First-principles data

We ran LDA on InScZnO4 (R3m) (on the lattice of InGaZnO4) and found that its calculated E<sub>g</sub> is 2.15 eV. We ran mBJ on Ta<sub>2</sub>LiKO<sub>6</sub> (#146) and found that its calculated E<sub>g</sub> is 4.17 eV. Experimentally, unstrained HfSe2 (1T octahedral layered, P-3m1) has a band gap of 1.13 eV. We ran HSE03 on CdI2-type hafnium(IV) selenide (-4.5% isotropic strain within the (0001) plane) (remark: doubtful: the step to a band edge, which was taken from another method's bands, may not hold here) and found that its calculated E<sub>g</sub> is 0.00 eV. We ran HSE06@PBE on Ge<sub>2</sub>BiSbTeSe<sub>4</sub> (#8) (-3.6% isotropic strain within the (100) plane) and found that its calculated E<sub>g</sub> is 0.36 eV. We ran vdW-DF-cx on RuSnLaKO<sub>6</sub> (#216) and found that its calculated E<sub>g</sub> is 0.00 eV. As measured, CsBr (Pm-3m) has a band gap of 7.3 eV. When rock-salt caesium bromide (#225) is calculated with GW (G0W0 from LDA), the calculated E<sub>g</sub> is 6.60 eV. We ran r2SCAN on ordered Cd<sub>0.5</sub>Zn<sub>0.5</sub>O (#156) and found that its calculated E<sub>g</sub> is 0.37 eV. When B<sub>4</sub>Si (#166) is calculated with r²SCAN+SOC, the calculated E<sub>g</sub> is 0.00 eV. We ran PBEsol on ordered PbSi<sub>0.5</sub>Ge<sub>1.5</sub> (#8) (uniaxial strain ε = +2.4% along [001]) and found that its calculated E<sub>g</sub> is 0.00 eV. When HfCl<sub>4</sub> (hafnium(IV) chloride) (#13) (+0.75% isotropic strain within the (001) plane) is calculated with PBE+D3(BJ), the calculated E<sub>g</sub> is 3.98 eV. When TiGe<sub>2</sub>O<sub>6</sub> (#5) ((001) plane strained biaxially by +2.25%, remaining dimensions unchanged) is calculated with PBE0, the calculated E<sub>g</sub> is 6.74 eV. We ran HSE06@PBE on Sn<sub>4</sub>Cs<sub>2</sub>Cl<sub>5</sub>Br<sub>5</sub> (#8) (uniaxial strain ε = +2.4% along [100]) and found that its calculated E<sub>g</sub> is 3.88 eV. When GaIn<sub>2</sub>YO<sub>6</sub> (#146) is calculated with r2SCAN, the calculated E<sub>g</sub> is 2.83 eV. When Si<sub>8</sub>CGe<sub>7</sub> (#5) (+1.5% isotropic strain within the (001) plane) is calculated with HSE06@PBE, the calculated E<sub>g</sub> is 0.81 eV. We ran PBEsol on ordered CdS<sub>0.5</sub>Se<sub>0.5</sub> (#26) and found that its calculated E<sub>g</sub> is 0.76 eV. Experimentally, WS2 (R3m) has an optical gap of 2.07 eV (3R). We ran LDA on 3R-WS2 (R3m) and found that its calculated E<sub>g</sub> is 0.83 eV. We ran GW (G0W0 from PBE) on ordered MoSe<sub>0.5</sub>Te<sub>1.5</sub> (#156) (uniaxial strain ε = -3% along [0001]) (remark: doubtful) and found that its calculated E<sub>g</sub> is 0.79 eV. In the lab, ZnSe (F-43m) shows a band gap of 2.7 eV (p-type). We ran HSE06@PBE on ZnSe (zinc monoselenide) (#216) (at the lattice parameters of ZnS) and found that its calculated E<sub>g</sub> is 3.06 eV. In the lab, Co2BaAs2 (I4/mmm) shows a band gap of 0 eV (metallic, no gap). When ThCr2Si2-type Co<sub>2</sub>BaAs<sub>2</sub> (#139) (NSP calculation) is calculated with LAK, the calculated E<sub>g</sub> is 0.00 eV. We ran LDA on Pt2CuAl (P4/mmm) (+1.2% uniaxial strain along [001]) and found that its calculated E<sub>g</sub> is 0.00 eV. When NiAgAsBr (#160) (6 GPa) is calculated with PBE, the calculated E<sub>g</sub> is 0.00 eV. In experiments on unstrained BN (P-6m2), the optical gap is 6.04 eV (deep-UV cryogenic micro-photoluminescence of the exciton). We ran rev-vdW-DF2 on BN (boron nitride) (#187) (+1% isotropic strain within the (0001) plane) and found that its calculated E<sub>g</sub> is 4.24 eV. When ZrHfCa<sub>2</sub>O<sub>6</sub> (#225) (3 GPa) is calculated with LDA, the calculated E<sub>g</sub> is 3.44 eV. We ran RPBE on Sc5GaN6 (C2/m) (on the lattice of Sc5InN6) and found that its calculated E<sub>g</sub> is 0.40 eV.